First-principles data

Ta2VC3 (Immm), (001) surface, 13.8 Å film by PBE => work function 4.13 eV
C11b CuHf2, (001) surface, 11.2 Å film by PBEsol => work function 4.05 eV
Ta3CrTe7Se, sheet by LDA (remark: doubtful) => work function 4.74 eV
orthorhombic CoNi2Si6 (Immm), (110) surface, 9.3 Å film by PBEsol => work function 4.98 eV
orthorhombic GePd2Si (Pmn21), (100) surface, 7.0 Å film by PBE => work function 4.55 eV
CsCl-type AlCo, (110) surface, 10.0 Å film by r2SCAN => work function 4.93 eV
Cu3Ni, (111) surface slab, about 8 Å thick, with Pt for the outermost Cu by PBE => work function 5.51 eV
Cu3Au-type Cu3Pd, (111) surface, 4.3 Å film by PBE => work function 4.96 eV
monoclinic AgCu (C2/m), (001) surface, 4.3 Å film by r2SCAN (remark: doubtful) => work function 4.50 eV
monoclinic AgCu4Ni (Cm), (010) surface, 3.7 Å film by PBE => work function 4.67 eV
dhcp Co, (0001) surface, 9.9 Å film by PBE => work function 5.01 eV [experiment: Co (hcp, P63/mmc): work function 5.1 eV ((0001) face, 300 K, photoemission)]
monoclinic C6MoSi2Ti3 (C2), (100) surface, 9.7 Å film by r2SCAN => work function 3.90 eV
monoclinic AlGaN6Sc4 (C2/m), (010) surface, 4.6 Å film by r2SCAN => work function 3.06 eV
hcp Rh (P63/mmc), (0001) surface, 8.8 Å film by LDA => work function 5.65 eV [experiment: Rh (phase not stated): work function 4.8 eV (polycrystal, from Richardson plot, thermionic emission)]
WGeSi, (010) film, about 8 Å thick ({001} on the underlying tetragonal axes) by PBE => work function 4.32 eV
Ni2AuBi (Fm-3m), (110) surface, 4.4 Å film by PBEsol => work function 4.45 eV